Simulation summary

Calculations on monoclinic Co$_3$Ni$_2$Si$_{10}$ (C2/m) (+2% axial strain in the [001] direction) with DFT-PBEsol yield a cell parameter a of 6.516 angstrom, a b of 3.741 angstrom, a lattice parameter c of 15.85 angstrom, a theoretical density of 4.998 g/cm³, a nearest-neighbor distance averaged over all atoms of 2.297 angstrom and a smallest first-neighbour distance of silicon of 2.284 angstrom.
With DFT-PBEsol, we obtain for Li4CoCuIn2 (R3m) a cell parameter a of 4.346 angstrom, a lattice parameter c of 21.50 angstrom, a theoretical density of 5.381 g/cm³ and a nearest-neighbor distance averaged over all atoms of 2.634 angstrom.
With DFT-PBE, we obtain for monoclinic YAuH$_2$O$_4$ (Pm) a cell parameter a of 4.670 angstrom, a b of 3.678 angstrom, a lattice parameter c of 5.201 angstrom, a theoretical density of 6.559 g/cm³, a nearest-neighbor distance averaged over all atoms of 1.453 angstrom and an interaxial angle β in the conventional cell of 94.27 °.
Calculations on Sn3Ge3N8 (Pm) with DFT-PBEsol yield a cell parameter a of 8.269 angstrom, a b of 3.241 angstrom, a lattice parameter c of 8.449 angstrom, a theoretical density of 5.729 g/cm³, a nearest-neighbor distance averaged over all atoms of 1.895 angstrom and an interaxial angle β in the conventional cell of 118.6 °.
With PBE+U, we obtain for orthorhombic CuMnVO$_4$ (Cmcm) a cell parameter a of 5.931 angstrom, a b of 8.883 angstrom and a lattice parameter c of 6.441 angstrom. Experimentally, it has a = 5.787, b = 8.807, c = 6.41 Å (293 K, diffraction, on the paper's own axes).
With DFT-PBEsol, we obtain for orthorhombic VPtNi (Imm2) (-1% axial strain in the [100] direction) a cell parameter a of 2.626 angstrom, a b of 3.640 angstrom, a lattice parameter c of 7.907 angstrom, a theoretical density of 13.39 g/cm³, a nearest-neighbor distance averaged over all atoms of 2.578 angstrom and a smallest first-neighbour distance of vanadium of 2.568 angstrom.
Calculations on tetragonal EuGaAl$_3$ (I$\bar{4}$m2) (under biaxial strain of -2% in the (001) plane) with DFT-PBEsol yield a cell parameter a of 4.226 angstrom, a lattice parameter c of 11.10 angstrom, a theoretical density of 5.071 g/cm³, a nearest-neighbor distance averaged over all atoms of 2.693 angstrom, a smallest first-neighbour distance of aluminum of 2.510 angstrom and a distance from Al to its farthest first-shell neighbor of 2.603 angstrom.
With DFT-PBE, we obtain for monoclinic ordered Mg$_{0.2}$Zn$_{0.8}$O (Cm) a cell parameter a of 10.84 angstrom, a b of 3.276 angstrom, a lattice parameter c of 8.000 angstrom, a theoretical density of 4.921 g/cm³, a nearest-neighbor distance averaged over all atoms of 1.994 angstrom and an interaxial angle β in the conventional cell of 119.6 °.
With DFT-PBE, we obtain for rhombohedral ZrTi$_2$MoN$_4$ (R3m) (pressure: 3 GPa) a cell parameter a of 3.070 angstrom, a lattice parameter c of 30.13 angstrom, a theoretical density of 6.867 g/cm³, a nearest-neighbor distance averaged over all atoms of 2.151 angstrom, a smallest first-neighbour distance of titanium of 2.111 angstrom and a distance from Ti to its farthest first-shell neighbor of 2.156 angstrom.
With DFT-r2SCAN, we obtain for ZnCd2Hg3S3Te3 (Cm) (+1% biaxial strain in the (001) plane) a cell parameter a of 7.645 angstrom, a b of 13.26 angstrom, a lattice parameter c of 7.467 angstrom, a theoretical density of 6.396 g/cm³, a nearest-neighbor distance averaged over all atoms of 2.548 angstrom and a smallest first-neighbour distance of tellurium of 2.626 angstrom.
Calculations on ScZrCo2In (Cmmm) (at 7.5 GPa) with DFT (LDA) yield a cell parameter a of 9.567 angstrom, a b of 9.816 angstrom, a lattice parameter c of 3.214 angstrom, a theoretical density of 8.118 g/cm³, a nearest-neighbor distance averaged over all atoms of 2.515 angstrom and a distance from Co to its farthest first-shell neighbor of 2.742 angstrom.
With DFT-r2SCAN, we obtain for monoclinic ordered Ta$_{0.5}$Nb$_{0.5}$N (Pm) (+2% axial strain in the [100] direction) a cell parameter a of 5.325 angstrom, a b of 2.904 angstrom, a lattice parameter c of 8.980 angstrom, a theoretical density of 10.83 g/cm³, a nearest-neighbor distance averaged over all atoms of 2.083 angstrom and a smallest first-neighbour distance of niobium of 2.172 angstrom.
Calculations on In2SbCl (R-3m) with DFT-PBEsol yield a cell parameter a of 4.421 angstrom, a lattice parameter c of 20.19 angstrom, a theoretical density of 5.638 g/cm³, a nearest-neighbor distance averaged over all atoms of 3.016 angstrom, a smallest first-neighbour distance of antimony of 2.972 angstrom and a distance from Sb to its farthest first-shell neighbor of 2.972 angstrom.
Calculations on tetragonal CoNiSi$_4$ (P4/mmm) (pressure: 1.5 GPa) with DFT-PBEsol yield a cell parameter a of 3.765 angstrom, a lattice parameter c of 5.310 angstrom, a theoretical density of 5.074 g/cm³, a nearest-neighbor distance averaged over all atoms of 2.295 angstrom, a smallest first-neighbour distance of cobalt of 2.291 angstrom and a distance from Co to its farthest first-shell neighbor of 2.291 angstrom.
With DFT-PBE, we obtain for hexagonal Co$_2$AgPd (P$\bar{6}$m2) (+0.8% axial strain in the [1$\bar{1}$00] direction) a cell parameter a of 2.714 angstrom, a lattice parameter c of 26.49 angstrom, a theoretical density of 9.846 g/cm³, a nearest-neighbor distance averaged over all atoms of 2.655 angstrom, a smallest first-neighbour distance of palladium of 2.624 angstrom and a distance from Pd to its farthest first-shell neighbor of 2.714 angstrom.
Calculations on trigonal ZrWMo$_4$N$_6$ (P3m1) (+2.4% axial strain in the [1$\bar{1}$00] direction) with DFT-PBEsol yield a cell parameter a of 2.911 angstrom, a lattice parameter c of 17.07 angstrom, a theoretical density of 9.998 g/cm³, a nearest-neighbor distance averaged over all atoms of 2.168 angstrom, a smallest first-neighbour distance of molybdenum of 2.144 angstrom and a distance from Mo to its farthest first-shell neighbor of 2.212 angstrom.
With DFT-PBEsol, we obtain for Hf3ZrO8 (Amm2) (-1.6% uniaxial strain along [010]) a cell parameter a of 3.596 angstrom, a b of 7.006 angstrom, a lattice parameter c of 10.30 angstrom, a theoretical density of 9.658 g/cm³, a nearest-neighbor distance averaged over all atoms of 2.054 angstrom and a smallest first-neighbour distance of zirconium of 2.055 angstrom.
Calculations on tetragonal MnCoNi$_6$ (P4/mmm) (-1% axial strain in the [001] direction) with DFT-PBE yield a cell parameter a of 3.558 angstrom, a lattice parameter c of 7.043 angstrom, a theoretical density of 8.680 g/cm³, a nearest-neighbor distance averaged over all atoms of 2.485 angstrom, a smallest first-neighbour distance of manganese of 2.516 angstrom and a distance from Mn to its farthest first-shell neighbor of 2.532 angstrom.
Calculations on cubic ordered Mg$_{0.75}$Cd$_{0.25}$S (P$\bar{4}$3m) (under biaxial strain of -4.5% in the (111) plane) with DFT-PBEsol yield a cell parameter a of 5.599 angstrom, a theoretical density of 2.981 g/cm³, a nearest-neighbor distance averaged over all atoms of 2.410 angstrom, a smallest first-neighbour distance of magnesium of 2.398 angstrom, a distance from Mg to its farthest first-shell neighbor of 2.429 angstrom and a strain perpendicular to the (111) plane of 3.851 %.
Calculations on tetragonal ordered Si$_{0.5}$Ge$_{0.25}$Sn$_{0.25}$ (P$\bar{4}$m2) with DFT-PBEsol yield a cell parameter a of 4.075 angstrom, a lattice parameter c of 5.782 angstrom, a theoretical density of 4.281 g/cm³, a nearest-neighbor distance averaged over all atoms of 2.468 angstrom, a smallest first-neighbour distance of silicon of 2.437 angstrom and a distance from Si to its farthest first-shell neighbor of 2.562 angstrom.
With DFT-PBE, we obtain for O3-NaScO2 (R-3m) a cell parameter a of 3.185 angstrom, a lattice parameter c of 16.43 angstrom, a theoretical density of 3.449 g/cm³, a nearest-neighbor distance averaged over all atoms of 2.226 angstrom, a smallest first-neighbour distance of oxygen of 2.149 angstrom and a distance from O to its farthest first-shell neighbor of 2.149 angstrom. In experiments on NaScO2 (R-3m), a = 3.166, c = 16.27 Å (diffraction).
With PBE+U, we obtain for rhombohedral RbMn$_2$O$_3$ (R$\bar{3}$m) a cell parameter a of 6.273 angstrom and a lattice parameter c of 19.34 angstrom.
With DFT-PBEsol, we obtain for hexagonal Ti$_6$GaAs (P$\bar{6}$m2) (under biaxial strain of +2% in the (0001) plane) a cell parameter a of 5.719 angstrom, a lattice parameter c of 4.496 angstrom, a theoretical density of 5.630 g/cm³, a nearest-neighbor distance averaged over all atoms of 2.773 angstrom, a smallest first-neighbour distance of gallium of 2.779 angstrom and a distance from Ga to its farthest first-shell neighbor of 2.860 angstrom.
Calculations on Ru5Pt3Ag2 (Cmmm) (+3% uniaxial strain along [100]) with DFT-PBE yield a cell parameter a of 3.992 angstrom, a b of 19.30 angstrom, a lattice parameter c of 3.946 angstrom, a theoretical density of 14.27 g/cm³, a nearest-neighbor distance averaged over all atoms of 2.723 angstrom and a smallest first-neighbour distance of platinum of 2.699 angstrom.